Simulation summary

| Crystal | Symmetry | Case | Method | Remark | Result | experimental value |
|---|---|---|---|---|---|---|
| yttrium oxysulfate (Y2O2(SO4)) | C2/c, #15 | - | r²SCAN | - | E_form -2.95 eV atom⁻¹ | - |
| ThHS | P4/nmm, #129 | - | GGA-PBEsol | - | line resistivity at 8 nm linewidth and 300 K (square cross-section) 36.1 μΩ·cm | - |
| cubic double perovskite Sr2CdWO6 | Fm-3m, #225 | - | r²SCAN | - | calculated VBM–CBM gap 3.41 eV | - |
| Sc2UO5F2 | P4/mmm, #123 | - | r²SCAN | - | high-frequency dielectric constant ε∞ 3.62; lowest optic-mode frequency ω_opt,min 23 cm^-1; highest Γ-point phonon frequency including LO–TO splitting 808 cm^-1; highest principal index of refraction 1.98; largest principal value of Z*(Sc) 5.74 e | - |
| Tl2DyCuSe3 | R3m | - | r²SCAN | - | ρ 7.73 g/cc; formation energy ΔEcp relative to the most competing phases 7 meV per atom | - |
| CuHgSeCl | Pbam, #55 | - | HSE | - | calculated min. direct gap 1.57 eV | - |
| Dy2NiAs2 | R-3m | - | r²SCAN | 4f moments left out | magnetic moment 0.00 Bohr magnetons per atom | - |
| monoclinic ZrO2 | P21/c | - | vdW-DF3-opt2 | - | ρ 5.80 g/cc; formation energy ΔEcp relative to the most competing phases -358 meV per atom | density 5.65 g/cm³ (monoclinic) |
| LiNi2FeO6 | R-3, #148 | - | r2SCAN+U | - | ρ 4.40 g/cc; formation energy ΔEcp relative to the most competing phases 110 meV per atom | - |
| BaSrPb | Pnma, #62 | - | r2SCAN+rVV10 | - | electron DOS mass 0.27 mₑ; minimum directional electron effective mass 0.08 mₑ; largest principal value of the conduction-band effective mass tensor 0.56 mₑ; splitting between the lowest and next conduction bands at the conduction band minimum 0.45 eV; hole density-of-states effective mass 0.50 mₑ; effective hole mass mh* along the direction of smallest mass 0.10 mₑ | - |
| Mg2PtCd | Fm-3m, #225 | - | GGA-PBEsol | - | volume 17.3 Å^3/atom | - |
| NaScTe2 | R-3m | temperature: 600, bands: hse06, carriers: electrons, doping: 19 | perturbation theory (r2SCAN) | - | electronic relative permittivity εel provided to AMSET 8.0 | - |
| BiTeO3F | P21, #4 | - | r2SCAN+D4 | - | volume 15.4 Å^3/atom | - |
| NaZnP | P4/nmm, #129 | - | r²SCAN | - | high-frequency dielectric constant ε∞ 7.86; lowest optic-mode frequency ω_opt,min 117 cm^-1; highest Γ-point phonon frequency including LO–TO splitting 321 cm^-1; frequency ω for in-phase motion of sodium and its periodic copies 156 cm^-1 | - |
| K2BrCl5 | P21/m | - | HSE06, on the structure from r2SCAN+rVV10, of the electrons alone, at long wavelengths | - | birefringence at the HSE06 level 0.433; refractive index from the HSE06 hybrid functional 1.790 | - |
| Ga7Ge2Sb9H2 | Amm2, #38 | - | r²SCAN | - | volume 27.8 Å^3/atom | - |
| Zr4PdZn | Cmmm, #65 | - | r²SCAN | - | width of the spectral range with hyperbolic behavior 0.00 eV; C* value in CIELAB colour space 2; CIELAB L* 81; CIELAB a* -2; b* -1; lowest principal plasma energy 2.66 eV | - |
| RuRh2Be | P4/mmm, #123 | - | r²SCAN | - | absorption length at 30.4 nm (TDDFT) 15.1 nm; absorption length at 58.4 nm (TDDFT) 4.6 nm; reflectance at a wavelength of 30.4 nm from time-dependent density functional theory 1.29 %; reflectance at a wavelength of 58.4 nm from time-dependent density functional theory 25.1 % | - |
| rubidium germanium chloride (RbGeCl3) | P21/m, #11 | - | HSE | - | volume 33.3 Å^3/atom | volume 30.86 Å³/atom (diffraction) |
| BiBr2F | Pmmn, #59 | - | the Wannier-Mott model (on r2SCAN's masses and permittivity) | - | effective Bohr radius of the Mott-Wannier exciton 5.5 Å; Wannier-Mott exciton binding energy 0.272 eV | - |
| HfTiInC | P63mc | - | r²SCAN | - | electrical resistivity of a square nanowire 8 nm wide at 300 K (r2SCAN) 18.8 μΩ·cm | - |
| RaAcIn2 | P4/mmm, #123 | - | r²SCAN | - | E_form -0.48 eV atom⁻¹ | - |
| BaGeH | Cmcm, #63 | - | r2SCAN+rVV10 | - | volume 23.9 Å^3/atom | - |
| RbK3S3Cl2 | Pmn21, #31 | - | r2SCAN+rVV10 | - | E_form -1.49 eV atom⁻¹ | - |
| L-antimony(III) oxyfluoride | - | - | HSE06, on the structure from r2SCAN | - | ε∞ (HSE06) 3.55 | - |
| GeAs2Te4 | I4/mmm, #139 | - | HSE06 with spin-orbit coupling | - | bandgap calculated using HSE06 with SOC 0.00 eV; HSE06 topological band gap 0.00 eV | - |
| NaAg2PS4 | I-42m, #121 | - | r²SCAN | - | ion-clamped dielectric constant (r²SCAN) 5.31 | - |
| sodium antimony disulfide (NaSbS2) | Pm, #6 | - | r²SCAN | - | E_form -0.78 eV atom⁻¹ | - |
| CeCl2F6 | Cm, #8 | - | r²SCAN | - | E_form -2.32 eV atom⁻¹ | - |
| ordered K0.5NaLi0.5SO4 | C2/c, #15 | - | r²SCAN | - | high-frequency dielectric constant ε∞ 2.34; lowest optic-mode frequency ω_opt,min -94 cm^-1; highest Γ-point phonon frequency including LO–TO splitting 1252 cm^-1 | - |
| Ge2Se3 | Cmc21, #36 | - | r2SCAN+rVV10 | - | magnetic moment 0.00 Bohr magnetons per atom | - |
| TlV3O8 | Pc, #7 | - | r²SCAN | - | volume 18.2 Å^3/atom | TlV3O8 (P21/m): volume 13.55 Å³/atom (diffraction) |